Simulation summary

SrCaF4 (P4/nmm)
functional: PET-MAD-S 1.6 (machine-learned potential)
formation energy from the elements: -4.26 eV atom⁻¹

Pr2Mn9B2C4 (P6/mmm, no. 191)
functional: DFT (PBE)
formation energy from the elements: 0.01 eV atom⁻¹

gallium(II) selenide (GaSe) (F-43m, no. 216)
functional: r²SCAN+D3(BJ)
formation energy from the elements: -0.20 eV atom⁻¹
measured: GaSe (phase not stated): formation enthalpy = -35 kcal/mol (298 K, combustion calorimetry)

TaNbN2 (P-6m2)
functional: DFT (PBE)
formation energy from the elements: -1.10 eV atom⁻¹

InGaNAs (R3m, no. 160)
functional: SevenNet-0 (machine-learned potential)
formation energy from the elements: 0.18 eV atom⁻¹

LaAl2B (P6222)
functional: MACE-MPA-0 (machine-learned potential)
formation energy from the elements: -0.20 eV atom⁻¹

hexagonal rhenium diboride (P63/mmc, no. 194)
functional: PW91
formation energy from the elements: -0.42 eV atom⁻¹

Ge5SSeTe3 (I4mm, no. 107)
functional: DFT (PBE)
formation energy from the elements: -0.10 eV atom⁻¹

ruthenium monoaluminide (RuAl) (P213, no. 198)
functional: MS2
formation energy from the elements: -0.46 eV atom⁻¹
measured: RuAl (Pm-3m): formation enthalpy = -109 kJ/mol (calorimetry)

RuCo3Si8 (C2/m, no. 12)
functional: DFT (LDA)
remark: doubtful: it includes the strain energy of another functional's geometry
formation energy from the elements: -0.51 eV atom⁻¹

potassium niobium oxide (KNbO3) (R-3, no. 148)
functional: DFT (PBE)
remark: doubtful: it includes the strain energy of another functional's geometry
formation energy from the elements: -2.54 eV atom⁻¹
measured: KNbO3 (orthorhombic perovskite, Amm2): formation enthalpy = -1336 kJ/mol, or -2.769 eV/atom (powder, 298 K, oxide melt solution calorimetry with thermochemical cycle)

ordered NiGe0.5Si0.5 (Pmc21, no. 26)
functional: DFT (PBEsol)
formation energy from the elements: -0.43 eV atom⁻¹

TiBiAl2O6 (R3, no. 146)
functional: DFT (PBEsol)
formation energy from the elements: -2.51 eV atom⁻¹

TaAlCo6 (P-6m2, no. 187)
functional: MACE-MPA-0 (machine-learned potential)
formation energy from the elements: -0.18 eV atom⁻¹

InScAlN3 (P3m1, no. 156)
functional: PET-MAD-S 1.6 (machine-learned potential)
formation energy from the elements: -1.13 eV atom⁻¹

PbMgS2 (P-6m2, no. 187)
functional: r²SCAN+rVV10
formation energy from the elements: -0.89 eV atom⁻¹

Ca2Mg4AsBi3 (Cm, no. 8)
functional: DFT (PBE)
formation energy from the elements: -0.63 eV atom⁻¹

Pb2AsTaO6 (Fm-3m, no. 225)
functional: DFT (PBE)
formation energy from the elements: -1.62 eV atom⁻¹

InGa2AlAs4 (Pm)
functional: PET-OMat-S (machine-learned potential)
formation energy from the elements: -0.33 eV atom⁻¹

RbY2CuS4 (Cmcm, no. 63)
functional: DFT (PBEsol)
formation energy from the elements: -1.73 eV atom⁻¹

Au2ScGaS4 (P-3m1, no. 164)
functional: r²SCAN+D3(BJ)
formation energy from the elements: -1.00 eV atom⁻¹

NaYCrO4 (Pbcm, no. 57)
functional: PBE+U
formation energy from the elements: -2.71 eV atom⁻¹

Sc2Ru3Cu3C2 (Pmmm, no. 47)
functional: DFT (PBE)
formation energy from the elements: -0.08 eV atom⁻¹

Lu2Zn17 (R-3m, no. 166)
functional: DFT (PBEsol)
remark: doubtful: it includes the strain energy of another functional's geometry
formation energy from the elements: -0.20 eV atom⁻¹

ordered Ge0.9Si0.1 (R3m, no. 160)
functional: r²SCAN+rVV10
remark: doubtful: it includes the strain energy of another functional's geometry
formation energy from the elements: 0.01 eV atom⁻¹

La3Co2Ga2 (Pbcm)
functional: DFT (PBE)
formation energy from the elements: -0.40 eV atom⁻¹

Ti3MoN2 (Imm2, no. 44)
functional: DFT (LDA)
formation energy from the elements: -1.38 eV atom⁻¹

Ba2ZrTiO6 (Fm-3m, no. 225)
functional: AM05
remark: doubtful: it includes the strain energy of another functional's geometry
formation energy from the elements: -3.17 eV atom⁻¹

Sn4SSe4Te3 (Pm)
functional: DFT (r2SCAN)
remark: doubtful: it includes the strain energy of another functional's geometry
formation energy from the elements: -0.16 eV atom⁻¹

HfTa3C2O2 (P3m1, no. 156)
functional: DFT (PBE)
formation energy from the elements: -1.02 eV atom⁻¹

In4P2AsSb (Cm, no. 8)
functional: r²SCAN+rVV10
remark: doubtful: it includes the strain energy of another functional's geometry
formation energy from the elements: -0.27 eV atom⁻¹

Y2Al3BN6 (Cm)
functional: SevenNet-0 (machine-learned potential)
formation energy from the elements: -1.15 eV atom⁻¹